DFT results

## AlSc2N3 (space group Immm), -0.5% uniaxial strain along [001]
PET-MAD-S 1.6 (machine-learned potential) results
energy relative to the unstrained cell: 0.347 meV/atom
uniaxial stress, positive in tension: -2.207 GPa

## LiInS2 (space group P3m1)
PBE+D3(BJ) results
mean electron mass: 0.18 electron masses

## VTa$_2$NbO$_8$ (vanadium tantalum niobium oxide) (space group Pmmm)
PBEsol results
energy of formation: -2.6 eV per atom

## Ti2TaCo3 (space group Cm)
rev-vdW-DF2 results
density of states within about 0.4 eV of the Fermi level: 1.003 states/eV per atom

## Ru
PET-MAD-S 1.6 (machine-learned potential) results
lowest optical phonon at the zone centre (negative if imaginary): 187.6 cm⁻¹

## Lu$_4$Bi$_3$P (lutetium bismuth phosphide) (space group Pm-3m), lattice fixed to that of Lu$_4$Sb$_3$P
PBE results
remark: doubtful
bulk modulus: 78 GPa

## AuBr (gold bromide) (space group I4$_1$/amd), pressure: 2 GPa
PBE results
remark: doubtful
lattice constant c: 9.143 Å
expt.: AuBr (I41/amd) at ambient pressure: a = 6.94, c = 9.252 Å (diffraction)

## Mn2OSe (space group R-3m), at 10 GPa
PBEsol results
net moment: 1.9 μB per atom

## WMoTe$_4$ (tungsten molybdenum telluride) (space group P2$_1$/m), ε = -3.6% along [010], all other strain components zero
r2SCAN+D3(BJ) results
calculated band gap: 0.0 eV

## intermetallic MnFePd$_3$Ni$_3$ (space group P2/m)
LDA results
net moment: 1.2 μB per atom

## CuPt-ordered In$_2$PAs, ε$_{biax}$ = +3% in the (0001) plane
PW91 results
lowest optical phonon at the zone centre (negative if imaginary): 49.29 cm⁻¹

## PbTa$_2$SiGe$_4$ (space group P-42m), ε$_{biax}$ = -2% in the (001) plane
PBE results
volume: 26 Å³ per atom

## GaAl$_3$N$_4$ (gallium aluminum nitride) (space group Pm), uniaxial strain ε = -2% along [100]
PBE results
longest distance from Al to its first shell of neighbours: 1.911 Å
mean transverse strain: 0.408 %

## MoS2, sheet, +1% uniaxial strain along a shortest lattice vector, other dimensions held
MACE-MPA-0 (machine-learned potential) results
lowest optical phonon at the zone centre (negative if imaginary): 250.7 cm⁻¹

## Rb$_2$HgF$_4$ (rubidium mercury fluoride) (space group I4/mmm)
PBE0@PBE results
calculated smallest direct gap: 6.157 eV

## CrFe2P (space group I-4)
PBE results
volume: 11 Å³ per atom

## Sn$_2$V$_2$Te$_5$ (tin vanadium telluride) (space group P-3m1)
LDA results
net moment: 0.5 μB per atom

## Ba$_2$Cs$_2$Cl$_5$Br (space group Cmmm)
PBE results
calculated smallest direct gap: 4.569 eV

## SbFeO$_2$F$_2$ (space group C2/c), pressure: 4 GPa
r²SCAN results
largest spin moment on one atom: 4.154 μB

## BAlAs$_2$ (space group P3m1)
GW (G₀W₀@PBE) results
remark: doubtful: the step to a band edge, which was taken from another method's bands, may not hold here
calculated band gap: 0.9 eV

## WCrTe$_4$ (tungsten chromium telluride) (space group P-6m2), ε$_{biax}$ = -2.4% in the (0001) plane
rev-vdW-DF2 results
remark: doubtful: the cells may be in different spin or electronic states, so their differences needn't come from the stated change
largest spin moment on one atom: 0.000 μB
energy relative to the unstrained cell: -22.77 meV/atom
mean in-plane stress, positive in tension: -0.310 GPa

## SnO (space group Pmn21)
rev-vdW-DF2 results
lattice constant a: 3.365 Å
lattice constant b: 5.861 Å
lattice constant c: 3.859 Å
density: 5.877 g/cm³
mean distance to the nearest neighbour: 2.149 Å
expt.: SnO (P4/nmm): density 6.53 g/cm³ (specific gravity)

## intermetallic Hf$_2$Au (space group I4/mmm), uniaxial strain ε = -0.75% along [100]
PBEsol results
lattice constant c: 11.61 Å
density: 15.44 g/cm³
mean distance to the nearest neighbour: 2.945 Å
shortest distance from Au to its first shell of neighbours: 2.945 Å
longest distance from Au to its first shell of neighbours: 3.217 Å
mean transverse strain: 0.257 %
expt.: unstrained Hf2Au (C11b, I4/mmm): a = 3.231, c = 11.606 Å

## Y$_2$O$_3$ (yttrium oxide) (space group P6/mmm)
GW (G₀W₀@PBE) results
calculated band gap: 3.5 eV
expt.: Y2O3 (Ia-3): band gap 5.6 eV (approximate value)